{"compound": "Hg₁₁Ga₄P₄Cl₁₆", "space_group": "C2/m, #12", "system": "+1% [001] uniaxial strain", "method": "DFT (LDA)", "remark": "doubtful", "hole effective mass mh* harmonically averaged over directions [m₀]": 3.223}
{"compound": "ordered InAs₀.₅Sb₀.₅", "space_group": "R3m, #160", "system": "[1-100] axis strained by +2%, remaining dimensions unchanged", "method": "DFT-PBE", "computed E_gap [eV]": 0.00, "observed": "InAs0.5Sb0.5 (alloy, zinc blende, F-43m): band gap 0.11 eV (film, 5 K, magneto-infrared transmission)"}
{"compound": "FeCo2Te4", "space_group": "C2/m", "system": "at 10 GPa", "method": "r2SCAN+rVV10", "magnetic moment per atom [Bohr magnetons per atom]": 0.19}
{"compound": "VMn2Al", "space_group": "P42/mmc", "method": "DFT-PBE", "remark": "doubtful: the average over energy may be far from the value at the Fermi level itself, and can even change the other way", "spin polarisation in the vicinity of the Fermi level [%]": -69.29}
{"compound": "TaW₂Mo", "space_group": "C2/m, #12", "system": "C2/m chemical order, 44% hetero-pairs", "method": "DFT (LDA)", "density of electronic states g(E) within roughly 0.4 eV on either side of the Fermi level [states/eV per atom]": 0.452}
{"compound": "Cu2InAlO4", "space_group": "C2/m", "system": "+3% shear strain between [001] and [010]", "method": "DFT-PBEsol", "energy difference ΔE with respect to the unstrained lattice [meV atom⁻¹]": 2.464, "shearing stress [GPa]": 2.229}
{"compound": "β′-AgZn", "space_group": "Pm-3m", "method": "WC", "mean atomic volume [A^3/atom]": 15.3, "observed": "volume 15.72 Å³/atom (diffraction)"}
{"compound": "ZrPtS₂Te₂", "system": "sheet", "method": "hybrid DFT (HSE06)", "remark": "doubtful: the gap is so narrow that the bands may be crossed or inverted", "computed direct band gap [eV]": 1.031}
{"compound": "NiCu₈Sb₃", "space_group": "I-4m2, #119", "system": "+1% [001] uniaxial strain", "method": "DFT-PBEsol", "average transverse strain [%]": -0.342}
{"compound": "rutile SnO2", "space_group": "P42/mnm", "system": "started as Imma", "method": "PET-MAD-S 1.6 (machine-learned potential)", "mean atomic volume [A^3/atom]": 12.1, "observed": "volume 11.92 Å³/atom (diffraction)"}
{"compound": "MnPdAs", "space_group": "P-62m, #189", "method": "SevenNet-0 (machine-learned potential)", "mean atomic volume [A^3/atom]": 16.1}
{"compound": "ordered Zr₀.₇₅Ti₀.₂₅O₂", "space_group": "C222, #21", "system": "(100)-plane biaxial strain: -1.5%", "method": "MACE-MPA-0 (machine-learned potential)", "mean atomic volume [A^3/atom]": 14.0}
{"compound": "ordered W₀.₅Mo₀.₅SSe", "space_group": "P-6m2, #187", "method": "MACE-MPA-0+D3(BJ) (machine-learned potential)", "Voigt–Reuss–Hill shear modulus [GPa]": 35.64, "Hill Young's modulus EH [GPa]": 87.70, "single-crystal elastic constant C11 [GPa]": 215.2, "single-crystal elastic constant C12 [GPa]": 45.14, "single-crystal elastic constant C13 [GPa]": 13.95, "single-crystal elastic constant C33 [GPa]": 46.23}
{"compound": "In₂NP", "space_group": "P-4m2, #115", "method": "DFT (r2SCAN)", "remark": "without LO-TO splitting", "highest Γ-point phonon frequency [1/cm]": 438}
{"compound": "CrSi", "space_group": "P2₁3, #198", "system": "+1.5% [111] uniaxial strain", "method": "DFT-PBEsol", "unit-cell parameter a [angstrom]": 4.559, "density ρ [g/cc]": 5.613, "mean nearest-neighbor separation [angstrom]": 2.291, "shortest Si nearest-neighbour distance [angstrom]": 2.285, "longest center-to-vertex distance in the Si coordination polyhedron [angstrom]": 2.847, "average transverse strain [%]": -0.363, "observed": "unstrained CrSi (B20 (FeSi type), P213): a = 4.629 Å (X-ray diffraction); unstrained CrSi (cubic, P213): density 5.43 g/cm³ (theoretical density)"}
{"compound": "ordered Mg₀.₅Zn₀.₅Cl₂", "space_group": "C2/m, #12", "system": "(100)-plane biaxial strain: +3.6%", "method": "HSE06@PBE", "computed E_gap [eV]": 5.39}
{"compound": "WV3C4", "space_group": "P-3m1", "method": "DFT-PBEsol", "density of electronic states g(E) within roughly 0.2 eV on either side of the Fermi level [states/eV per atom]": 0.843}
{"compound": "NbTiAl10", "space_group": "P312", "method": "DFT (r2SCAN)", "remark": "doubtful", "density of electronic states g(E) within roughly 0.4 eV on either side of the Fermi level [states/eV per atom]": 0.586}
{"compound": "Ga5BP6", "space_group": "Cm", "method": "GFN1-xTB (tight binding)", "softest optical mode frequency at q = 0 (negative if unstable) [1/cm]": 76.68}
{"compound": "ordered In₀.₅Ga₀.₅Se₀.₅Te₀.₅", "space_group": "P-6m2, #187", "system": "at 2 GPa", "method": "PBE+D3(BJ)", "dilatation ΔV/V [%]": -5.726}
{"compound": "ordered Sn₁.₅Ge₀.₅SiN₄", "space_group": "Pm, #6", "system": "[010] axis strained by +1.5%, remaining dimensions unchanged", "method": "HSE06@PBE", "computed E_gap [eV]": 2.23}
{"compound": "HfCrCN", "space_group": "R3m, #160", "system": "keeping the HfWCN lattice", "method": "SCAN", "density of electronic states g(E) within roughly 0.2 eV on either side of the Fermi level [states/eV per atom]": 0.179, "average Fermi velocity [10⁵ m/s]": 4.126, "spin polarisation in the vicinity of the Fermi level [%]": 46.12, "largest local magnetic moment (spin contribution) [μ_B]": 2.806}
{"compound": "PdCoNi₂", "space_group": "F-43m, #216", "method": "PET-OMat-S (machine-learned potential)", "softest optical mode frequency at q = 0 (negative if unstable) [1/cm]": 152.6}
{"compound": "HfZrSi2O8", "space_group": "Amm2", "system": "at 1.5 GPa", "method": "PBE+D3(BJ)", "average electron effective mass [m₀]": 0.38}